Simulation summary

| Compound | Symmetry | Case | Theory | Remark | Result | experimental value |
|---|---|---|---|---|---|---|
| Fr₂ZnSe₂ | #72 | Hg substituting for Zn, 1 in 6 | HSE06 hybrid DFT | - | calculated largest Eg near the Fermi energy 2.446 eV; calculated HOMO-LUMO gap 2.446 eV | - |
| stillwellite-type PbBPO₅ | - | - | AM05 | - | calculated largest Eg near the Fermi energy 4.348 eV; calculated HOMO-LUMO gap 4.348 eV | - |
| ScOI | - | Br substituting for I (2-fold site) in a sheet, 12.5% Br | TASK | - | calculated largest Eg near the Fermi energy 2.820 eV; calculated HOMO-LUMO gap 2.820 eV | - |
| layered perovskite K₂ZnF₄ | - | neutral interstitial O atom, 35-atom cell | GW (G0W0 from r2SCAN) | - | calculated largest Eg near the Fermi energy 8.233 eV; calculated HOMO-LUMO gap 8.233 eV | - |
| johannsenite (CaMnSi₂O₆) | - | Ga substituting for Si, 1 in 8 | optPBE-vdW | not the ground state | calculated largest Eg near the Fermi energy 1.173 eV; calculated HOMO-LUMO gap 0.062 eV | - |
| Zr₂Ni₂GaSb | #43 | Ta substituting for Zr, 1 in 8 | DFT-LDA | - | calculated largest Eg near the Fermi energy 0.560 eV; calculated HOMO-LUMO gap 0.000 eV | - |
| Mg3ZnSe4 | P-43m | Te substituting for Se, 6.25% Te | SOGGA | - | calculated largest Eg near the Fermi energy 1.956 eV; calculated HOMO-LUMO gap 1.956 eV | - |
| Y2O2BrI | P4mm | Se substituting for Br, 1 in 4 | RS-DDH | - | calculated largest Eg near the Fermi energy 3.036 eV; calculated HOMO-LUMO gap 1.813 eV; total magnetization of the cell 1 μ_B | - |
| cristobalite-type GeO₂ | #92 | Pt substituting for Ge, 1 in 8 | DD-RSH-CAM | doubtful | calculated largest Eg near the Fermi energy 4.699 eV | undoped GeO2 (rutile, P42/mnm): band gap = 4.68 eV |
| CsNaTlBi | #160 | neutral interstitial Na, 32-atom cell | r2SCAN meta-GGA | - | calculated largest Eg near the Fermi energy 0.677 eV; calculated HOMO-LUMO gap 0.000 eV | - |
| MgGa₂SiN₄ | #121 | Ge substituting for Ga, 1 in 10 | r2SCAN meta-GGA | - | calculated largest Eg near the Fermi energy 3.118 eV; calculated HOMO-LUMO gap 0.000 eV | - |
| HfPtS₂Se₂ | #156 | neutral S antisite on the Se site (next to 3 Pt), 24-atom cell | HSE06+D3(BJ) | - | calculated largest Eg near the Fermi energy 1.048 eV; calculated HOMO-LUMO gap 1.048 eV | - |
| Ag2Al2SSe3 | C2 | P substituting for S, 1 in 4 | SCAN0 | doubtful | calculated largest Eg near the Fermi energy 2.027 eV | - |
| Ba4Ti3O10 | Fmm2 | - | r2SCAN+SOC | - | calculated largest Eg near the Fermi energy 2.730 eV; calculated HOMO-LUMO gap 2.730 eV | - |
| MgO | Fm-3m | - | HSE06 hybrid DFT | - | calculated largest Eg near the Fermi energy 6.519 eV; calculated HOMO-LUMO gap 6.519 eV | band gap = 7.8 eV |
| CdGeTeO₆ | #149 | neutral interstitial Cd, 27-atom cell | r2SCAN0 | doubtful | calculated largest Eg near the Fermi energy 2.500 eV | - |
| SiO₂ | #72 | Ag substituting for Si (site 1 of 2), 1 in 18 | HSE06 hybrid DFT | - | calculated largest Eg near the Fermi energy 4.596 eV; calculated HOMO-LUMO gap 1.340 eV; total magnetization of the cell 1 μ_B; maximum local spin moment 0.197 μ_B | undoped SiO2 (amorphous): band gap = 8.8 eV (photoconductivity threshold taken as the gap) |
| LiNb₃O₈ | #1 | - | r2SCAN+D3(BJ) | - | calculated largest Eg near the Fermi energy 2.771 eV; calculated HOMO-LUMO gap 2.771 eV | LiNb3O8 (P21/c): band gap = 3.76 eV (powder, diffuse reflectance) |
| YSO | #64 | - | r2SCAN+rVV10 | - | calculated largest Eg near the Fermi energy 1.513 eV; calculated HOMO-LUMO gap 1.513 eV | - |
| ordered In₀.₃₇₅Ga₀.₁₂₅Al₀.₅P | #156 | - | GGA-PBEsol | - | calculated largest Eg near the Fermi energy 0.787 eV; calculated HOMO-LUMO gap 0.787 eV | - |
| Li₄OsH₆ | #167 | - | DSH | - | calculated largest Eg near the Fermi energy 5.374 eV; calculated HOMO-LUMO gap 5.374 eV | - |
| ordered ZrI₀.₅Br₂.₅ | #38 | - | r2SCAN+D3(BJ) | - | calculated largest Eg near the Fermi energy 1.278 eV; calculated HOMO-LUMO gap 0.335 eV | - |
| ordered Sn₀.₅GeSi₁.₅N₄ | #166 | O substituting for N (next to 1 Ge and 3 Si), 1 in 16 | N12-SX | - | calculated largest Eg near the Fermi energy 0.844 eV; calculated HOMO-LUMO gap 0.725 eV; total magnetization of the cell 0.999 μ_B; maximum local spin moment 0.371 μ_B | - |
| double perovskite Sr₂AlTaO₆ | #225 | Ag substituting for Sr, 1 in 8 | optB88-vdW | - | calculated largest Eg near the Fermi energy 3.736 eV; calculated HOMO-LUMO gap 0.000 eV | - |
| TiVO₄ | #29 | Sb substituting for vanadium, 1 in 8 | HSE06 hybrid DFT | doubtful: the cells may differ in a second way, such as a distortion that only some of them made, so their differences needn't come from the stated change | calculated largest Eg near the Fermi energy 1.903 eV; calculated HOMO-LUMO gap 1.903 eV | - |
| hexagonal delafossite ScCuO₂ | - | Gd substituting for Sc, 1 in 8 | HISS | - | calculated largest Eg near the Fermi energy 4.137 eV; calculated HOMO-LUMO gap 4.137 eV; total magnetization of the cell 7 μ_B; maximum local spin moment 6.843 μ_B | undoped ScCuO2 (phase not stated): optical gap = 3.3 eV |
| In₂Ga₄P₃As₃ | #115 | neutral interstitial H atom, 24-atom cell | r2SCAN meta-GGA | doubtful: two programs disagree under PBEsol | calculated largest Eg near the Fermi energy 0.358 eV | - |
| ScCu₄Ga₃O₈ | #10 | - | HSE06 hybrid DFT | - | calculated largest Eg near the Fermi energy 2.548 eV; calculated HOMO-LUMO gap 2.548 eV | - |
| CaSnO3 | R-3 | Pt substituting for Sn, 1 in 8 | rev-vdW-DF2 | - | calculated largest Eg near the Fermi energy 2.052 eV; calculated HOMO-LUMO gap 2.052 eV | undoped CaSnO3 (R-3): band gap = 4.4 eV (powder, optical absorption) |
| Cs₂MgH₄ | #139 | neutral H vacancy (6-fold site), 63-atom cell | HSE06 hybrid DFT | - | calculated largest Eg near the Fermi energy 2.496 eV; calculated HOMO-LUMO gap 1.115 eV; total magnetization of the cell 1 μ_B; maximum local spin moment 0.023 μ_B | - |
| scheelite-type YVO₄ | - | Au substituting for vanadium, 1 in 4 | DD-r2SCANH | doubtful | calculated largest Eg near the Fermi energy 1.875 eV | undoped YVO4 (zircon, I41/amd): band gap = 3.8 eV (single crystal, optical absorption and reflectance) |
| SrCu₂GeS₄ | #154 | neutral interstitial Sr, 24-atom cell | DFT-LDA | - | calculated largest Eg near the Fermi energy 0.763 eV; calculated HOMO-LUMO gap 0.763 eV | undoped SrCu2GeS4 (trigonal): band gap = 2.8 eV |